Simulation summary

| Compound | Space group | Method | Theoretical band gap [eV] | expt. |
|---|---|---|---|---|
| orthorhombic intermetallic Ti3Co2IrAl6 | Cmmm | HSE06 | 0.00 | - |
| WSSe | R3m | HSE06+D3(BJ) | 1.48 | WSSe (R3m): optical gap 1.84 eV (film, 1 layer, photoluminescence band centre) |